With PET-MAD-S 1.6 (machine-learned potential), we obtain for NaS (sodium disulfide) (#221) a ΔHf of -0.61 eV per atom. As measured, Na2S2 (P-62m) has a formation enthalpy of -397 kJ/mol (298 K).
With vdW-DF-cx, we obtain for BaS (barium sulfide) (#216) a ΔHf of -2.07 eV per atom. In the lab, BaS (Fm-3m) shows a formation enthalpy of -460 kJ/mol (298 K).
Calculations on InTe (P-6m2) with DFT (PBE) (remark: doubtful: it includes the strain energy of another functional's geometry) yield a ΔHf of -0.33 eV per atom. When InTe (I4/mcm) is measured, the formation enthalpy is -71.2 kJ/mol (298.15 K, direct synthesis in a calorimetric bomb).
Calculations on LiCoSc2 (#225) with SevenNet-0 (machine-learned potential) yield a ΔHf of -0.17 eV per atom.
With r2SCAN meta-GGA, we obtain for inverse perovskite La3InN (remark: doubtful: it includes the strain energy of another functional's geometry) a ΔHf of -1.06 eV per atom.
Calculations on Mn4H5 (#111) with TPSS (remark: doubtful: it includes the strain energy of another functional's geometry) yield a ΔHf of 0.07 eV per atom.
With PET-MAD-S 1.6 (machine-learned potential), we obtain for Ga2NSb (#156) a ΔHf of -0.11 eV per atom.
Calculations on SrTiO3 (strontium titanate) (#99) with SevenNet-l3i5 (machine-learned potential) yield a ΔHf of -3.15 eV per atom. In the lab, SrTiO3 (Pm-3m) shows a formation enthalpy of -398.9 kcal/mol.
With DFT (PBE), we obtain for MgLaLuO4 (#107) (remark: doubtful: it includes the strain energy of another functional's geometry) a ΔHf of -3.01 eV per atom.
Calculations on L10 PtHg with r2SCAN meta-GGA yield a ΔHf of 0.02 eV per atom.
Calculations on SrLa2Cu2O6 (#139) with revTPSS (remark: doubtful: it includes the strain energy of another functional's geometry) yield a ΔHf of -2.28 eV per atom.
With DFT (PBE), we obtain for Lu5Fe2B2C5 (#65) a ΔHf of -0.22 eV per atom.